crystal; symmetry; case; method; atomic volume [A^3/atom]; measured
monoclinic Cd2SiMoO7; Cm; -2% uniaxial strain along [010]; DFT-PBEsol; 13.6; -
PbVN2; R-3m; -; DFT-PBEsol; 12.5; -
wurtzite CuI; -; -; PBE+D3(BJ); 26.9; volume = 28.51 Å³/atom (diffraction)
orthorhombic Ti2GeO6; C222; -; DFT-r2SCAN; 19.0; -
trigonal Au2Ge2S5; P-3m1; -; DFT-PBE; 18.8; -
tetragonal ordered FeSe0.5Te0.5; P4mm; -1.2% biaxial strain in the (001) plane; rev-vdW-DF2; 19.1; -
rhombohedral ordered AlP0.75As0.25; R3m; -; PET-OMAD-S (machine-learned potential); 21.0; -
tetragonal HfSiS; P4/nmm; +2% biaxial strain in the (001) plane; AM05; 16.5; unstrained HfSiS (P4/nmm): volume = 16.52 Å³/atom (diffraction)